Calculated properties

Q: What does DFT (r2SCAN) give for Zr2Hg3Ge2Te2 [I4/mmm]?
A: The formation energy is -0.6 eV per atom.

Q: What does r²SCAN+rVV10 give for Ag2TiBr6 [C2]?
A: The net magnetic moment is 0.0 μB per atom.

Task: estimate the r²SCAN+rVV10 result for TaTe2Cl6 [C2/m].
Answer: density 3.97 g/cm³, energy above competing phases 9 meV/atom and cohesive energy 3.57 eV/atom

Task: estimate the r²SCAN+D4 result for PNH2Br3 [P1].
Answer: formation energy -0.3 eV per atom

Task: estimate the DFT-PBE result for SrTcO4 [I4_1/a].
Answer: formation energy -2.1 eV per atom

Q: What does DFT (r2SCAN) give for copper germanium selenide [Cm]?
A: The volume is 22 Å³ per atom.
Measurements on Cu2GeSe3 (Cc) find a volume of 21.48 Å³/atom (293 K, diffraction).

Task: estimate the DFT-PBE result for La6OsI10 [P-1].
Answer: density 4.94 g/cm³, energy above competing phases -16 meV/atom and cohesive energy 4.10 eV/atom

Task: estimate the hybrid DFT (HSE06) result for Zr2Br3Cl [Pm].
Answer: theoretical least direct gap 0.91 eV

Q: What does hybrid DFT (HSE06) give for NaTaB2O6 [Pmn2_1]?
A: The volume is 14 Å³ per atom.

Q: What does DFT (r2SCAN) give for BiRuF6 [R-3]?
A: The density is 5.83 g/cm³, the energy above competing phases is 69 meV/atom and the cohesive energy is 3.90 eV/atom.

Q: What does DFT (r2SCAN) give for Sc3Ni4Si4 [Immm]?
A: The density is 5.16 g/cm³, the energy above competing phases is -1 meV/atom, the cohesive energy is 5.35 eV/atom and the states at Fermi level is 0.43 per eV per atom.

Task: estimate the hybrid DFT (HSE06) result for Ba2LaBiO6 [C2/m].
Answer: theoretical band gap 3.5 eV
Experimentally, it has an optical gap of 1.77 eV (monoclinic double perovskite, powder, diffuse reflectance).

Q: What does hybrid DFT (HSE06) give for TiBAsO6 [C2]?
A: The formation energy is -2.2 eV per atom.

Task: estimate the PET-OMat result for CePtSi [Imm2] (temperature: 1200).
Answer: difference between the largest and the smallest expansion along the cell's axes, from 300 K to 1200 K, in dynamics under a universal potential 12.5 10⁻⁶/K

Q: What does r²SCAN+rVV10 give for K2CdSiS4 [C2]?
A: The density is 2.81 g/cm³, the energy above competing phases is 30 meV/atom and the cohesive energy is 3.69 eV/atom.

Task: estimate the r²SCAN+U result for MgMn3Fe8O16 [Pm].
Answer: volume 11 Å³ per atom